Calculated properties

SevenNet-l3i5 (machine-learned potential) gives ordered Ge1.5Si0.5C (space group P6_3/mmc, no. 194) (remark: without LO-TO splitting) a highest phonon wavenumber at q = 0 (without LO–TO splitting) of 307 cm-1.

PBEsol gives WMo2 (space group P-3m1, no. 164) (biaxially strained by +1.2% in the (0001) plane) (remark: without LO-TO splitting) a highest phonon wavenumber at q = 0 (without LO–TO splitting) of 231 cm-1.

SevenNet-l3i5 (machine-learned potential) predicts that Ti2TaAg3 (space group P4/mmm, no. 123) (remark: without LO-TO splitting) has a highest phonon wavenumber at q = 0 (without LO–TO splitting) of 213 cm-1.

PBE gives Mg3ZnO4 (space group Cmmm) (remark: without LO-TO splitting) a highest phonon wavenumber at q = 0 (without LO–TO splitting) of 546 cm-1.

PET-OMat-S (machine-learned potential) gives Al6P5As (space group C222, no. 21) (remark: without LO-TO splitting) a highest phonon wavenumber at q = 0 (without LO–TO splitting) of 438 cm-1.

PET-MAD-S 1.6 (machine-learned potential) predicts that Hf3Zr3CN5 (space group P2/m) (remark: without LO-TO splitting) has a highest phonon wavenumber at q = 0 (without LO–TO splitting) of 593 cm-1.

PET-OMat-S (machine-learned potential) predicts that RhMoAl2 (space group P4/mmm) (remark: without LO-TO splitting) has a highest phonon wavenumber at q = 0 (without LO–TO splitting) of 376 cm-1.

LAK gives zinc-blende cadmium(II) oxide (biaxially strained by +0.75% in the (001) plane) (remark: doubtful: the differences between the cells may be largely numerical noise or rounding; without LO-TO splitting) a highest phonon wavenumber at q = 0 (without LO–TO splitting) of 343 cm-1. In experiments on unstrained CdO (rocksalt, Fm-3m), the highest zone-centre phonon is 262 cm⁻¹ (infrared measurements).